First-principles data

1. Co2FeAl (Fm-3m): WC density of states within about 0.2 eV of the Fermi energy 0.271 states/eV per atom, Fermi-surface average of vF 6.201 10⁵ m/s, DOS spin polarization near EF 58.74 %, largest local magnetic moment (spin contribution) 2.691 Bohr magnetons, E_MCA (positive: easy axis, negative: easy plane) 0.000 meV/atom, MAE per unit volume (positive for easy-axis anisotropy) 0.000 MJ/m³; vs observed: CoFe0.5Al0.5 (Pm-3m): ordered moment = 2.68 μB (film, 10 nm, for Fe, 300 K, XMCD sum rules)
2. Pd2In3 (P-3m1, trigonal): PBEsol density of states within about 0.2 eV of the Fermi energy 0.287 states/eV per atom
3. Cr4Co2CAs (P-3m1, trigonal): LDA density of states within about 0.2 eV of the Fermi energy 1.090 states/eV per atom
4. Pt5TiGe3 (Amm2): PBEsol density of states within about 0.2 eV of the Fermi energy 0.443 states/eV per atom